First-principles data

When PdTe5 (C2/m) ((001) in-plane biaxial strain of -1%) is calculated with DFT-PBEsol (remark: doubtful: it relaxed to a cell whose proportions differ from the given one's by over 8%), the near-Fermi-level density of states (DOS, window half-width ≈ 0.2 eV) is 0.314 states/eV per atom, the strain energy is 1.305 meV/atom and the average in-plane stress (σ_xx + σ_yy)/2 (tensile > 0) is -0.672 GPa.
We ran DFT-PBEsol on Sr4Ni3P (Pmm2) and found that its cell volume per atom is 24.8 Å3/atom.
We ran DFT-r2SCAN on HfZr6N7 (R-3m) (pressurized to 6 GPa) and found that its cell volume per atom is 11.7 Å3/atom.
When CrRu2Rh6 (C2/m) ((001) in-plane biaxial strain of +1.2%) is calculated with DFT-PBEsol, the near-Fermi-level density of states (DOS, window half-width ≈ 0.2 eV) is 1.128 states/eV per atom, the strain energy is 7.050 meV/atom and the average in-plane stress (σ_xx + σ_yy)/2 (tensile > 0) is 6.865 GPa.
We ran MACE-MPA-0 (machine-learned potential) on Sc6RuTe2 (P-62m) (uniaxial [1-100] strain of -0.75%) and found that its cell volume per atom is 22.4 Å3/atom.
When Y5ScSb6 (C2/m) (+0.75% biaxial strain in the (001) plane) is calculated with DFT-r2SCAN, the lattice constant a is 7.601 Å, the lattice parameter b is 13.16 Å, the unit-cell edge length c is 7.511 Å, the ρ is 5.728 g/cc, the nearest-neighbor distance averaged over all atoms is 3.050 Å and the shortest Sc–neighbor distance in the first coordination shell is 3.019 Å.
We ran EAM (force field) on L12 TiCo3 (Pm-3m) (+1.6% uniaxial strain along [111]) and found that its cell volume per atom is 12.7 Å3/atom. As measured, unstrained TiCo3 (Pm-3m) has a volume of 11.80 Å³/atom (diffraction).
We ran DFT-r2SCAN on Nb6GaPb (Pm-3) and found that its ρ is 9.535 g/cc, its nearest-neighbor distance averaged over all atoms is 2.630 Å, its lattice constant a is 5.257 Å and its average distance from the Pb site to its 12 nearest neighbors is 2.962 Å.
We ran rev-vdW-DF2 on AgCN (R3m) and found that its electron effective mass is 0.62 m_0.
We ran PET-OMat-S (machine-learned potential) on Au7Al (Fm-3m) and found that its longitudinal wave velocity of the polycrystalline aggregate is 3.076 km s⁻¹, its v_t (polycrystal) is 0.939 km s⁻¹ and its elastic Debye temperature θ_D is 122.4 K.
When 15R-ZnS ((0001) in-plane biaxial strain of +3%) is calculated with TPSS, the orientationally averaged effective hole mass (harmonic average) is 0.414 m_0. Experimentally, unstrained ZnS (phase not stated) has a hole mass of 0.58 m_e.
We ran WC on Hf7AlC2N2 (Pmm2) ((001) in-plane biaxial strain of +3%) and found that its near-Fermi-level density of states (DOS, window half-width ≈ 0.4 eV) is 0.512 states/eV per atom.
When Cd2AlO4 (I4/mmm) is calculated with r2SCAN-L (remark: doubtful: it includes the strain energy of another functional's geometry), the formation energy from the elements is -1.66 eV atom⁻¹.
When Ca2IrGaO6 (C2/m) ((010) in-plane biaxial strain of +1.5%, no out-of-plane cell relaxation) is calculated with GAM, the near-Fermi-level density of states (DOS, window half-width ≈ 0.2 eV) is 0.411 states/eV per atom, the spin polarization around the Fermi energy is -90.94 % and the largest on-site spin moment is 1.048 Bohr magnetons.
When CsUTiTe5 (Pmma) ((001) in-plane biaxial strain of +1.6%) is calculated with DFT-PBEsol, the near-Fermi-level density of states (DOS, window half-width ≈ 0.4 eV) is 0.920 states/eV per atom, the spin polarization around the Fermi energy is 61.88 %, the largest on-site spin moment is 1.738 Bohr magnetons and the average in-plane stress (σ_xx + σ_yy)/2 (tensile > 0) is 0.961 GPa.
We ran r2SCAN+D3(BJ)-ATM on AlB2 (P6/mmm) (uniaxial strain ∥ [1-100]: +2%, transverse dimensions constant) and found that its calculated energy gap is 0.00 eV.
We ran PET-MAD-S 1.6 (machine-learned potential) on YScN2 (C2) and found that its formation energy from the elements is -2.05 eV atom⁻¹.
When TaNiAgAl (F-43m) is calculated with WC, the near-Fermi-level density of states (DOS, window half-width ≈ 0.2 eV) is 0.604 states/eV per atom and the Fermi velocity averaged over the Fermi surface is 3.032 10⁵ m/s.
When NaHgN3O6 (R3) is calculated with DFT-HSE06, the ρ is 3.641 g/cc, the nearest-neighbor distance averaged over all atoms is 1.457 Å, the lattice constant a is 7.306 Å, the unit-cell edge length c is 10.70 Å and the average distance from the Na site to its 6 nearest neighbors is 2.475 Å.
When PtTe5 (Cmmm) is calculated with DFT-PBEsol, the cell volume per atom is 28.6 Å3/atom.
When C16H11ITe (P1) is calculated with HSE06+D3, the calculated energy gap is 1.18 eV.
We ran LDA (VWN) on ZrSnPtSe6 (P3m1) ((0001) in-plane biaxial strain of +3%) and found that its near-Fermi-level density of states (DOS, window half-width ≈ 0.2 eV) is 0.145 states/eV per atom.
We ran MACE-MPA-0 (machine-learned potential) on Ag2CoAl3 (P4/mmm) and found that its bulk elastic modulus is 108 GPa.
When Rb2TlBr3 (Immm) is calculated with DFT-r2SCAN, the VRH shear modulus G is 6.90 GPa, the polycrystalline Young's modulus (Hill) is 18.07 GPa, the Hill-averaged Poisson ratio is 0.309, the longitudinal wave velocity of the polycrystalline aggregate is 2.424 km s⁻¹ and the v_t (polycrystal) is 1.274 km s⁻¹.